Simulation summary

- orthorhombic Al3Pt5 in Pbam: rev-vdW-DF2 ΔHf -0.90 eV/atom [experiment: formation enthalpy -704 kJ/mol (quoted from the de Boer and Pretorius compilations)]
- cubic platinum dialuminide in Fm-3m: RPBE on rescaled r²SCAN geometries ΔHf -0.89 eV/atom [experiment: formation enthalpy -252 kJ/mol, or -0.8706 eV/atom (quoted from the de Boer and Pretorius compilations)]